r2SCAN meta-GGA run on ZrNi2Cu in I4/mmm finished: density of electronic states g(E) within roughly 0.2 eV on either side of the Fermi level = 0.403 states/eV per atom, mean Fermi speed = 4.590 10⁵ m/s
DFT-LDA run on HfGe3Si2N8 in R3m, neutral Hf antisite on the Ge site (Hf_Ge), 28 atoms per supercell, pure elements as reference (remark: doubtful: it includes the strain energy of another functional's geometry) finished: formation energy E_f = -2.95 eV
SevenNet-l3i5 (machine-learned potential) run on LaBi3(100) surface in I4/mmm, film 9.4 angstroms in thickness finished: E_surf = 0.51 J m⁻²
optPBE-vdW run on ZrPtGe(11-20) surface in P63mc, film 6.4 angstroms in thickness finished: density of electronic states g(E) within roughly 0.2 eV on either side of the Fermi level = 0.833 states/eV per atom
HSE06 hybrid DFT run on Pd6HfGe4 in P-6m2 finished: calculated VBM–CBM gap = 0.00 eV
HISS run on Cd5SSe4 in I-4, (100) surface, 14.3 Å film finished: calculated VBM–CBM gap = 1.77 eV
DFT-LDA run on CsKSiH6 in F-43m, substitutional Sb impurity at the Si site (Sb_Si), 1/8 substitution (remark: doubtful: it includes the strain energy of another functional's geometry) finished: substitution energy = 3.59 eV
HSE06 hybrid DFT run on ordered Hg0.2Zn0.8Te(100) surface in I-4m2, film 8.7 angstroms in thickness finished: calculated VBM–CBM gap = 2.06 eV
HSEsol run on tungsten hemiboride in I4/mcm, substitutional Sr impurity at the W site (Sr_W), 1/16 substitution finished: density of electronic states g(E) within roughly 0.4 eV on either side of the Fermi level = 0.386 states/eV per atom
HSE06 hybrid DFT run on chalcopyrite copper indium disulfide, substitutional Hf impurity at the Cu site (Hf_Cu), 1/8 substitution finished: calculated widest gap in the density of states around E_F = 0.994 eV, calculated HOMO-LUMO energy gap ΔE_HL = 0.000 eV, M_tot per cell = 1 μB, maximum spin magnetic moment on a single atom = 0.379 μB; vs measured: undoped CuInS2 (tetragonal, I-42d): band gap = 1.5 eV (direct)
DFT-LDA run on CdZn3Se3Te in P3m1, (11-20) surface, 10.3 Å film (remark: doubtful: it includes the strain energy of another functional's geometry) finished: E_surf = 0.29 J m⁻²
HSE06 hybrid DFT run on ordered Ag2HgSi0.5Ge0.5STe3 in Cm finished: Ag2HgGeSTe3–Ag2HgSiSTe3 mixing energy (Cm endmembers as reference) = 0.140 meV per atom
DFT (PBEsol) run on Ti5Co4Pd in P4/mmm, substitutional Ru impurity at the Co site (Ru_Co) (13-fold site), 1/16 substitution (remark: doubtful) finished: M_tot per cell = 9.566 μB
r²SCAN+rVV10 run on Mg2MnI3Br3 in P1 finished: Voigt–Reuss–Hill shear modulus = 10.19 GPa, Hill Young's modulus E_H = 25.85 GPa, maximum spin magnetic moment on a single atom = 4.596 μB, Mg2MnI6–Mg2MnBr6 mixing energy (P-31m endmembers as reference) = 11.65 meV per atom, Poisson's ratio (Voigt–Reuss–Hill average) = 0.268
PET-OMat-S+D3(BJ) (machine-learned potential) run on HfZrTiS6 in Cm, two-dimensional structure, 2-layer stack finished: cleavage energy E_cl = 0.45 J m⁻²
DFT-LDA run on ordered Sn0.5Ge0.5Pb3Se4 in Cm finished: mean atomic volume = 27.6 Å³ per atom
r2SCAN meta-GGA run on Ni2CuIn in I4/mmm finished: formation energy from the elements = -0.07 eV per atom
HSEsol run on KRhSe2 in P-3m1 finished: calculated E_g (direct) = 2.060 eV
EV93 run on FeCuSbAsO6 in R3 finished: net magnetic moment μ = 0.30 Bohr magnetons per atom
DFT (PBEsol) run on InPd4Sb3(100) surface in Imm2, film 8.1 angstroms in thickness finished: density of electronic states g(E) within roughly 0.2 eV on either side of the Fermi level = 0.561 states/eV per atom
r2SCAN meta-GGA run on LuCuIn(10-10) surface in P-62m, film 12.6 angstroms in thickness finished: E_surf = 1.54 J m⁻²
r2SCAN meta-GGA run on ZrAg2(100) surface in I4/mmm, film 7.0 angstroms in thickness finished: workfunction = 3.71 eV
r2SCAN meta-GGA run on CoNi3 in P-6m2, (11-20) surface, 7.4 Å film finished: density of electronic states g(E) within roughly 0.2 eV on either side of the Fermi level = 0.940 states/eV per atom, spin polarisation near the Fermi level = -65.89 %, maximum spin magnetic moment on a single atom = 2.118 μB
DFT (PBEsol) run on DyAl2Si2 in P-3m1 (remark: not the ground state) finished: calculated VBM–CBM gap = 0.00 eV
rVV10 run on Bi2Se2Te in R3m finished: calculated VBM–CBM gap = 0.19 eV; vs measured: Bi2Se2Te (alloy, R-3m): band gap = 0.25 eV (ARPES at 10-80 K)
r2SCAN meta-GGA run on FrRb2Au3 in P4/mmm, neutral missing Au atom (v_Au) (next to 6 Au and 8 Rb), 24-atom supercell finished: average nearest-neighbor outward relaxation at the defect site = 0.054 Å, largest atomic shift in the host crystal = 0.136 Å
r²SCAN+rVV10 run on Ca4Au3Zn in Pmm2 finished: mean atomic volume = 25.0 Å³ per atom
DFT (PBEsol) run on Mn2Ag13Bi6O18 in R3m, distant dopant pair finished: a = 10.41 Å, cell parameter along the c axis = 19.21 Å, shortest Mn–Mn distance = 3.037 Å
PET-OMat-S (machine-learned potential) run on La4Y6PdPt3 in P1 finished: mean atomic volume = 28.5 Å³ per atom
MACE-MPA-0 (machine-learned potential) run on Zr2TiSnS2Se6 in P1 (remark: doubtful: it includes the strain energy of another functional's geometry) finished: ZrSnSSe3–ZrTiSSe3 mixing energy (Cm endmembers as reference) = 11.29 meV per atom
vdW-DF-cx run on SrCa2LaIr in P2/m finished: density of electronic states g(E) within roughly 0.4 eV on either side of the Fermi level = 0.688 states/eV per atom
r2SCAN meta-GGA run on Na3N in Pm-3m, C substituting for N, 1 in 8 finished: substitution energy = 3.20 eV